Q: What does LDA give for ordered Ga0.5Al0.5As0.5Sb0.5 in P3m1 (+3.6% uniaxial strain along [1-100])?
A: The elastic strain energy is 8.865 meV atom⁻¹ and the uniaxial stress (+ tensile, − compressive) is 3.178 GPa.

Q: What does PET-OMat-S (machine-learned potential) give for MoWTiC2 in R3m (remark: without LO-TO splitting)?
A: The top zone-centre optical mode is 635 cm-1.

Q: What does r2SCAN0 give for AgCuCr2O4 in C2/m (+6.75% shear strain between [100] and [010]) (remark: doubtful: the k-points may have missed a band edge, or a crossing of bands)?
A: The calculated energy band gap is 4.2 eV.

Q: What does PET-OMat-S (machine-learned potential) give for lithium hexafluorobismuthate in R-3?
A: The average volume per atom is 15 Å^3/atom.
As measured, it has a volume of 13.55 Å³/atom (diffraction).

Task: estimate the PBEsol result for TiGeSiO6 in P2 (-2.4% uniaxial strain along [001]).
Answer: average volume per atom 17 Å^3/atom

Task: estimate the PET-OMAD-S (machine-learned potential) result for NbW3 in Pm-3m (remark: doubtful: the cell is unstable against strain in DFT).
Answer: elastic stiffness constant C11 58.30 GPa, elastic stiffness constant C12 345.4 GPa and elastic stiffness constant C44 -71.78 GPa

Task: estimate the PBEsol+U result for BiCuS2 in Pnma (+2.4% biaxial strain in the (001) plane).
Answer: m_e* 0.38 mₑ

Q: What does PBE+SOC give for GeTeO4 in Cmmm (at 20 GPa) (remark: doubtful: the gap is so narrow that the bands may be inverted)?
A: The hole effective mass m_h* harmonically averaged over directions is 0.588 mₑ.

Q: What does TPSS give for Ir3RuO8 in C2/m?
A: The electronic DOS in a window of about ±0.4 eV centered on the Fermi energy is 0.467 states/eV per atom.

Q: What does PBE give for ordered Mg0.5Cd0.5PbO2 in Pm (+3.6% shear strain between [001] and [010]) (remark: doubtful)?
A: The hole effective mass m_h* harmonically averaged over directions is 2.747 mₑ.

Q: What does LDA give for Cd4Sb2Se in P-6m2?
A: The formation energy is 0.0 eV per atom.

Task: estimate the PET-OMat-S (machine-learned potential) result for Zn2ReLa in P4/mmm.
Answer: lowest optical-branch frequency at the BZ center (negative for an imaginary mode) 90.99 cm-1

Task: estimate the PBE result for GaAlAs2 in P3m1.
Answer: calculated E_g (direct) 0.637 eV

Q: What does PBE+D3(BJ) give for PtZrP2Br2 in Pm?
A: The ρ_calc is 6.457 g/cm³, the nearest-neighbor distance averaged over all atoms is 2.484 Å, the unit cell dimension a is 4.404 Å, the b-axis length is 3.990 Å, the c lattice constant is 7.439 Å and the conventional unit-cell parameter β is 91.55 degrees.

Task: estimate the r2SCAN result for ZnSbAsO in P4/nmm (at 3 GPa).
Answer: electronic DOS in a window of about ±0.2 eV centered on the Fermi energy 0.106 states/eV per atom

Task: estimate the PBE result for Sn2CoMnO6 in R3 (+3% biaxial strain in the (0001) plane) (remark: not the ground state).
Answer: average volume per atom 12 Å^3/atom

Q: What does PBE+U give for FeCuSrF6 in P-31c?
A: The magnetization M is 0.6 μ_B/atom.

Task: estimate the GFN1-xTB (tight binding) result for WSSe in P-3m1 (-2% biaxial strain in the (0001) plane).
Answer: average volume per atom 17 Å^3/atom

Q: What does r2SCAN give for vanadium mononitride in Fm-3m?
A: The electronic density of states at the Fermi level N(E_F) is 0.867 states/eV per atom and the Fermi velocity averaged over the Fermi surface is 4.458 10⁵ m/s.

Task: estimate the PET-OMat-S (machine-learned potential) result for NiCoRuSi6 in P3m1.
Answer: elastic stiffness constant C44 47.49 GPa

Q: What does PBE give for Sc4YN5 in R-3m?
A: The lowest optical-branch frequency at the BZ center (negative for an imaginary mode) is 110.0 cm-1.

Q: What does PBEsol give for perovskite potassium trifluoronickelate (remark: doubtful)?
A: The ρ_calc is 4.171 g/cm³, the nearest-neighbor distance averaged over all atoms is 2.139 Å, the unit cell dimension a is 3.950 Å and the ⟨d⟩ from the Ni site to its 6 NNs is 1.975 Å.
In the lab, it shows a density of 3.986 g/cm³ (cubic perovskite, 298 K, X-ray density) and a = 4.012 Å.

Task: estimate the PBE result for Ta2Nb2AsBi3 in C2 (+1% biaxial strain in the (001) plane).
Answer: electronic DOS in a window of about ±0.2 eV centered on the Fermi energy 0.280 states/eV per atom

Q: What does PBEsol give for Zr2HfLi in Pmm2 (+1.5% uniaxial strain along [001])?
A: The distance from lithium to the furthest atom in its first coordination sphere is 3.250 Å and the average Poisson strain is -0.468 %.

Task: estimate the r2SCAN result for rock-salt potassium iodide.
Answer: unit cell dimension a 7.095 Å, ρ_calc 3.087 g/cm³ and nearest-neighbor distance averaged over all atoms 3.547 Å
When it is measured, a = 7.066 Å (fcc, 298 K) and the density is 3.13 g/cm³ (B1).

Q: What does r2SCAN+rVV10 give for MoSnSe2S2 in P3m1?
A: The electronic density of states at the Fermi level N(E_F) is 0.217 states/eV per atom.

Q: What does rSCAN give for a 2D slab of titanium(IV) telluride?
A: The electronic DOS in a window of about ±0.2 eV centered on the Fermi energy is 0.381 states/eV per atom.

Task: estimate the PET-OMat-S (machine-learned potential) result for TlVCGe in R3m (remark: without LO-TO splitting).
Answer: top zone-centre optical mode 776 cm-1

Task: estimate the PBE result for ordered Zr0.5Ti0.5O2 in P2_12_12 (remark: doubtful).
Answer: static dielectric constant 111
When Zr0.5Ti0.5O2 (Pbcn) is measured, the static permittivity is 39 (ceramic).

Task: estimate the PBE result for double perovskite InAgCs2F6 in Fm-3m (remark: doubtful).
Answer: hole effective mass m_h* harmonically averaged over directions 1.952 mₑ

Q: What does LDA give for 2H-copper(I) gallium oxide (remark: without LO-TO splitting)?
A: The top zone-centre optical mode is 780 cm-1.
Experiment gives CuGaO2 (rhombohedral delafossite, R-3m) a highest zone-centre phonon of 729 cm⁻¹ (Raman spectroscopy).

Q: What does revPBE+D3(BJ) give for AuTeI in P2_1/c (+3% biaxial strain in the (010) plane, other dimensions held) (remark: doubtful: it includes the strain energy of another functional's geometry)?
A: The elastic strain energy is 17.13 meV atom⁻¹.